Formula, Symmetry, System, Theory, Remark, Result
Si4N5, "C2/m, No. 12", -, DFT (PBEsol), -, total magnetic moment per atom 0.00 μB/atom
AlPd2NiSi2, "Pnma, No. 62", neutral vacant nickel site (VNi), r2SCAN meta-GGA, -, vacancy-induced change in total magnetic moment 0.00 μB
perovskite cadmium hafnate, -, "element: O, face: (0 0 1)", r2SCAN meta-GGA, -, E_f(V_O) at the surface 3.36 eV
VCu2CsTe4, "Pma2, No. 28", -, r2SCAN meta-GGA, -, bulk modulus K 16 GPa
half-Heusler ZrPdGe, F-43m, -, r²SCAN+rVV10, -, density 7.85 g/cm³; E_hull (compound itself excluded from the hull) 120 meV/atom; cohesive energy (E_coh) 5.67 eV atom⁻¹
Ag14Li3HBr18, "P31m, No. 157", no spin, r²SCAN+D4, -, formation energy from the elements -0.57 eV atom⁻¹
Pd4Hf3As4, "Pm, No. 6", -, r2SCAN meta-GGA, -, density 10.61 g/cm³; E_hull (compound itself excluded from the hull) -14 meV/atom; cohesive energy (E_coh) 5.12 eV atom⁻¹; electronic density of states at the Fermi level N(EF) 0.08 per eV per atom
Al3Ni2Mn, "P-3m1, No. 164", -, r2SCAN meta-GGA, -, site magnetic moment (max.) 3.36 μB; μ_0M_s 0.00 T; modulus of the electron spin polarization P(EF) 0.00 %; energetic preference for ferromagnetism over the lowest-lying alternative ordering -31 meV per magnetic atom
MgCuCsTe2, "Cmme, No. 67", -, HSE06 hybrid DFT, -, calculated lowest direct bandgap 2.75 eV; calculated SOC-corrected band gap 2.50 eV
Ni3Ga5GeSe12, Cm, -, r²SCAN+rVV10, the magnetic order is undecided, total magnetic moment per atom 0.05 μB/atom
TcMg16As7N24, "P1, No. 1", -, r²SCANh, -, calculated SOC-corrected band gap 1.86 eV; density 3.88 g/cm³; E_hull (compound itself excluded from the hull) 70 meV/atom
Al4OsCoLa2, "P2_1/m, No. 11", -, r2SCAN meta-GGA, -, formation energy from the elements -0.47 eV atom⁻¹
MgYLiB2N4, "P2/m, No. 10", -, "an estimate of Ce³⁺'s light (PBEsol ΔSCF and a learned potential's force constants, scaled to measurement)", -, estimated Ce³⁺ 5d→4f emission energy 2.22 eV
Te15SeO48(2-1-13) surface, "R-3, No. 148", -, r2SCAN meta-GGA, may be polar, surface energy per unit area 1.58 J/m^2
Cd2Cu2O5, "P4_2/m, No. 84", -, r2SCAN meta-GGA, the magnetic order is undecided, site magnetic moment (max.) 0.30 μB; μ_0M_s 0.06 T; modulus of the electron spin polarization P(EF) 66 %; energetic preference for ferromagnetism over the lowest-lying alternative ordering 1 meV per magnetic atom
Be4HgPo4Te, I-4, interstitial H, "r²SCAN, against HSE06's band edges", -, donor depth below Ec 1.39 eV; acceptor ionisation energy (EA − EV) 0.45 eV; depth of the defect's deepest level from the nearer band edge 0.45 eV; defect formation energy of interstitial hydrogen in the +1 charge state for EF at the top of the valence band 1.32 eV
NaGdGe38Se8S32, P-1, -, r2SCAN meta-GGA, -, density 4.35 g/cm³; E_hull (compound itself excluded from the hull) 140 meV/atom; cohesive energy (E_coh) 3.58 eV atom⁻¹
SrBa2O3, "Immm, No. 71", -, r2SCAN meta-GGA, -, mean atomic volume 19.9 Å3/atom
TcCs2O3F3, "Cmc2_1, No. 36", -, r²SCAN+rVV10, -, formation energy from the elements -2.37 eV atom⁻¹
Ru3B2, "P6_3/mmc, No. 194", -, r2SCAN meta-GGA, -, formation energy from the elements -0.25 eV atom⁻¹
MgZn4S5, Pmn21, -, HSE06 hybrid DFT, -, calculated lowest direct bandgap 3.40 eV
BiGaO3, R-3, -, HSE06 hybrid DFT, -, calculated energy gap 3.99 eV
SnSbF5, Cc, -, HSE06 hybrid DFT, -, calculated energy gap 4.74 eV
CsAuTeSe2, C2/m, -, r²SCAN+rVV10, -, formation energy from the elements -0.55 eV atom⁻¹
MgGa2GeO6, R3, -, PBE0, -, mean atomic volume 9.6 Å3/atom
ordered Cd0.2Zn0.8Te0.8S0.2, "Imm2, No. 44", -, HSE06 hybrid DFT, -, calculated energy gap 2.02 eV
Ta3LaO9, "Pmma, No. 51", -, r2SCAN meta-GGA, -, formation energy from the elements -3.30 eV atom⁻¹
NaAcMg4Zn12N12, P3, -, HSEsol, -, total magnetic moment per atom 0.00 μB/atom
K4P2O6·4H2O, "Cc, No. 9", -, GW (G₀W₀@r²SCAN), -, calculated energy gap 7.70 eV
CdPbBaF6, "P3m1, No. 156", -, r²SCAN+U, -, mean atomic volume 16.7 Å3/atom
Cu9Te, "P4/nmm, No. 129", -, r2SCAN meta-GGA, -, fraction of the Wulff shape covered by the predominant {hkl} family 89 %; elongation of the Wulff polyhedron 1
TlNb3O8, Immm, -, r2SCAN meta-GGA, -, total magnetic moment per atom 0.00 μB/atom